## Hf2GaC [R-3m]
mBEEF results
heat of formation: -0.82 eV atom⁻¹

## CaAlBiO (calcium aluminum bismuth oxide) [P63mc, No. 186]
PET-MAD-S 1.6+D3(BJ) (machine-learned potential) results
elastic stiffness c44: 30.64 GPa
ν_H: 0.253
aggregate compressional wave velocity V_P: 4.275 km s⁻¹
transverse wave speed c_T in a polycrystalline solid: 2.459 km s⁻¹
Debye characteristic temperature from elastic data: 290.3 K

## As1 B4 N2 P1 [Pm, No. 6]
MACE-MPA-0 (machine-learned potential) results
heat of formation: -0.14 eV atom⁻¹

## Ta2VCo2Ru intermetallic [C2/m, No. 12]
MACE-MPA-0 (machine-learned potential) results
heat of formation: -0.28 eV atom⁻¹

## chalcopyrite ZnGeP2 [I-42d], -1.5% biaxial strain in the (001) plane
r2SCAN results
remark: without LO-TO splitting
highest-frequency Γ mode without LO–TO splitting: 401 cm-1
expt.: unstrained ZnGeP2 (I-42d): highest zone-centre phonon = 399 cm⁻¹ (optical phonon spectroscopy)

## Ta3In intermetallic [P4/mmm, No. 123]
r2SCAN results
ρ_ph(300 K) in the ab plane: 23.23 μΩ-cm
phonon-limited resistivity along the c axis at 300 K: 45.05 μΩ-cm
electron-phonon coupling strength λ: 0.341
electronic mean free path at T = 300 K: 6.351 nm

## ZrAuCu2 [Pmm2]
PBEsol results
bulk modulus B_0: 149 GPa

## V3Ta2NbC6 [P-3m1]
r2SCAN results
heat of formation: -0.62 eV atom⁻¹

## ordered In0.2Ga0.6Al0.2N [Imm2, No. 44]
PBEsol results
m_e*: 0.16 m_0

## Al2HfN (aluminum hafnium nitride) [Immm, No. 71]
PBEsol results
DOS within ~0.2 eV of E_F: 0.245 states/eV per atom
Fermi-surface average of v_F: 6.103 10⁵ m/s
arithmetic mean of the Voigt and Reuss shear moduli: 75.20 GPa
Young's modulus (Voigt–Reuss–Hill average): 190.7 GPa
ν_H: 0.268
aggregate compressional wave velocity V_P: 5.717 km s⁻¹

## In2PtAg intermetallic [P4/mmm, No. 123]
PBEsol results
heat of formation: -0.18 eV atom⁻¹

## SmIrPt [Imma], on the lattice of LaIrPt
HSE06 results
DOS within ~0.2 eV of E_F: 0.950 states/eV per atom
spin polarization near the Fermi level: 50.49 %
largest on-site spin moment: 5.310 μB

## Rh5Cu intermetallic [P4/mmm, No. 123]
vdW-DF2 results
computed E_gap: 0.00 eV

## Ag1 Ba1 O1 S1 [Pmmm, No. 47]
MACE-MPA-0 (machine-learned potential) results
average volume per atom: 22.5 Å^3/atom

## AuInSn intermetallic [P42/mmc, No. 131]
PBEsol results
remark: without LO-TO splitting
highest-frequency Γ mode without LO–TO splitting: 145 cm-1

## Hf2 S2 Se4 Sn1 [P3m1, No. 156]
MS1 results
m_h* (harmonic average over directions): 0.286 m_0